First-principles data

ZnS in P6222 by HSE06@PBE → computed band gap 2.63 eV; vs experimental value: ZnS (phase not stated): band gap 3.67 eV (bulk)
indium copper oxide In3Cu5O4 in Pm, No. 6, 4.5 GPa by PBE → computed band gap 0.00 eV
SnZrSSe3 in P3m1, No. 156, (0001) biaxial strain, ε = +2% by GW (G₀W₀@PBE) → computed band gap 0.99 eV
fluorite-type HgF2, 5 GPa by PBE → computed band gap 0.92 eV
cadmium zinc oxide CdZnO2 in Pmc2_1, No. 26 by HSE06 → computed band gap 1.53 eV
NdCrO3 in Pm-3m by SCAN → computed band gap 0.00 eV; vs experimental value: NdCrO3 (Pnma): optical gap 3.1 eV (at room temperature, from a Tauc plot of absorption, on a polycrystal)
HfSi2N4 in Cc, No. 9, ε_[100] = -1.2%, uniaxial by PBE0@PBE → computed band gap 3.82 eV
hexagonal-diamond Ge, strained +2.4% in shear between [11-20] and [0001] by PBEsol0 (remark: doubtful: the step to a band edge, which was taken from another method's bands, may not hold here) → computed band gap 0.00 eV
Ge5Si3 in P3m1 by GW (G₀W₀@PBEsol) → computed band gap 0.60 eV
Cd4SSe2Te in Pm, No. 6, (010) biaxial strain, ε = +2.25% by HSE06 → computed band gap 1.13 eV
Cs6OCl4 in R-3c, +1.6% uniaxial strain along [11-20] by PBE → computed band gap 2.30 eV
2H-SiC in P6_3mc, No. 186, starting from the wurtzite structure by PBE0+D3(BJ)-ATM → computed band gap 3.89 eV; vs experimental value: band gap 3.2 eV (2H)
intermetallic Ta3Cu in Pm-3m, No. 221 by r²SCAN → computed band gap 0.00 eV
lead zirconium titanium oxide Pb3ZrTi2O9 in Pmm2, No. 25 by r²SCAN → computed band gap 2.46 eV
hafnium zirconium chromium nitride Hf2ZrCr2N5 in R3m, No. 160, +1.5% biaxial strain in (0001), no Poisson relaxation by TPSS → computed band gap 0.00 eV
sodium scandium oxide NaScO2 in I4_1/amd, No. 141, 3 GPa by PBEsol → computed band gap 3.47 eV
AlB3N4 in P-6m2, No. 187 by GW (G₀W₀@PBE) → computed band gap 4.20 eV
TiO2(B) in C2/m, -1% uniaxial strain along [010] by GFN1-xTB (tight binding) → computed band gap 2.09 eV; vs experimental value: TiO2 (TiO2 (B), C2/m): band gap 3.0 eV (n-type)
Pb2SeTe in R3m, No. 160 by HSE06 → computed band gap 0.90 eV; vs experimental value: PbSe0.5Te0.5 (alloy, Fm-3m): band gap 0.3 eV (300 K, optical gap)
2H-WTe2 in P6_3/mmc, No. 194 by HSE06 → computed band gap 1.18 eV; vs experimental value: WTe2 (1T', 6-layer polytype): band gap 0.06 eV (quantum spin Hall monolayer on bilayer graphene/6H-SiC, ARPES)
iron nickel boride FeNiB2 in I4_1md, No. 109 by LDA → computed band gap 0.00 eV
cubic BaF2 by GW (G₀W₀@PBE) → computed band gap 9.42 eV; vs experimental value: band gap 10.59 eV
Ga2CaSrH2F8 in I4/mmm, No. 139, (100) biaxial strain, ε = -2% by PBEsol → computed band gap 4.69 eV
intermetallic NiCuAl2 in P4/mmm, No. 123, (001) biaxial strain, ε = -2% by TPSS → computed band gap 0.00 eV